Heusler Ni2HfAl (Fm-3m): calculated and measured properties

Band gap. Calculations give 0.00 eV with vdW-DF-cx, 0.00 eV with optB88-vdW, 0.00 eV with r²SCAN+rVV10, 0.00 eV with TPSS, 0.00 eV with LDA, 0.00 eV with HSE06, 0.00 eV with PBEsol, 0.00 eV with HISS, 0.00 eV with HSE12s+SOC, 0.00 eV with r2SCAN, 0.00 eV with LAK, 0.00 eV with vdW-DF3-opt1, 0.00 eV with TM and 0.00 eV with WC. Experiment gives 0 eV (a metal, no gap).

Lattice constant a. Calculations give 5.962 Å with LDA, 6.033 Å with r²SCANh, 6.017 Å with PBEsol, 6.042 Å with r2SCAN, 6.03 Å with r²SCAN+D4, 6.014 Å with r²SCAN+D3, 6.052 Å with optB86b-vdW, 6.115 Å with rVV10, 6.053 Å with PBE0, 6.05 Å with vdW-DF3-opt2, 6.121 Å with LAK, 6.202 Å with vdW-DF2, 6.054 Å with HSE06 and 6.095 Å with PBE. Measurements give 6.081 Å (Cu2MnAl type) and 6.08 Å.

Debye temperature. Calculations give 315 K with LDA, 324.9 K with PBEsol, 317 K with r2SCAN and 308.6 K with PET-OMAD-S (machine-learned potential). In the lab it is 287 K (Heusler).

Formation energy. Calculations give -0.638 eV/atom with r²SCAN+rVV10, corrected for spin-orbit coupling, -0.634 eV/atom with r²SCAN+rVV10, -0.633 eV/atom with BEEF-vdW, -0.615 eV/atom with revPBE, -0.662 eV/atom with LDA, -0.629 eV/atom with r²SCAN+D4, -0.633 eV/atom with PBE, -0.671 eV/atom with HSEsol, -0.636 eV/atom with HSE06, -0.639 eV/atom with PBEsol, -0.689 eV/atom with HSE06+D3, -0.636 eV/atom with PBE0, -0.645 eV/atom with r²SCANh and -0.636 eV/atom with r2SCAN. Experiment gives -232.8 kJ/mol, or -0.6032 eV/atom (formation enthalpy, high-temperature direct synthesis calorimetry).

Superconducting temperature. Calculations give 2.7 K with isotropic Eliashberg theory in r²SCAN and 2.9 K with anisotropic Eliashberg theory in r²SCAN. Measurements give 0.74 K.